Simulation summary

Ni₄Cu₃Al (I4/mmm, #139) by EAM (force field) (remark: doubtful: it relaxed to a cell whose proportions differ from the given one's by over 8%) → mean atomic volume 11.8 Å^3/atom
rock-salt TaC (Fm3̄m, #225), Cd incorporated on the Ta sublattice (Cd_Ta), 1 in 27 by r2SCAN → substitutional energy 4.98 eV
Sc5Si2Sb (Fmmm), neutral Sc vacancy (4-fold site), 32-atom cell by r2SCAN → N(E) within ~0.4 eV of EF 1.008 states/eV per atom
Ga₅AlSb₆ (Pmm2, #25) by DD-RSH-CAM → theoretical largest eigenvalue gap in the neighborhood of the Fermi level 0.928 eV, theoretical energy separation between the highest filled and lowest empty states 0.928 eV
ZnIn₆GeN₈ (Pm, #6), Al incorporated on the In sublattice (Al_In) (site 6 of 6), 1 in 12 by HSE06 → substitutional energy -2.87 eV
Co₂ZrSi₂ (I4/mmm, #139), W incorporated on the Zr sublattice (W_Zr), 1 in 5 by rev-vdW-DF2 → substitutional energy 3.35 eV
La2Ni3AuAs4 (P-4m2), neutral La vacancy, 30-atom cell, from the pure elements by HSE06 (remark: doubtful: it includes the strain energy of another functional's geometry) → defect formation enthalpy ΔHf 4.89 eV
Y₄N₂Te₃ (C2/m, #12), (010) surface plane, 6.1 Å film by HSEsol → theoretical min. direct gap 1.225 eV
Ti₃AuAl₂ (Cmmm, #65) by SCAN+rVV10 → N(E) within ~0.2 eV of EF 0.907 states/eV per atom
ZnSbI (C2/c), Ag substituting for Zn, 1 in 10 by LDA (remark: doubtful: it includes the strain energy of another functional's geometry) → substitutional energy 0.64 eV
GdGa₂ (P6/mmm, #191) by PBEsol → formation enthalpy -0.70 eV/atom; vs experiment: formation enthalpy -218.4 kJ/mol (high-temperature direct synthesis calorimetry)
SiBiTe3 (P-31m) by SevenNet-0+D3(BJ) (machine-learned potential) → min. optical phonon freq. at Γ (imag. as negative) 26.91 cm⁻¹
Ti₃CoSi₂ (Pnnm, #58), (001) surface plane, 11.2 Å film by AM05 → N(E) within ~0.2 eV of EF 1.021 states/eV per atom
Ga₂Se₅ (I4/m, #87), Sn incorporated on the Ga sublattice (Sn_Ga), 1 in 8 by LDA (remark: doubtful) → net spin magnetic moment per cell 0.006 μ_B, largest local spin magnetic moment μ_spin 0.001 μ_B
MgH2OCl2 (Pnma), (001) surface, 16.9 Å film by PBEsol+D3(BJ) → electron affinity 3.54 eV
CaCdNb₄O₁₂ (C2/m, #12) by PBEsol → electron band mass 1.47 m_e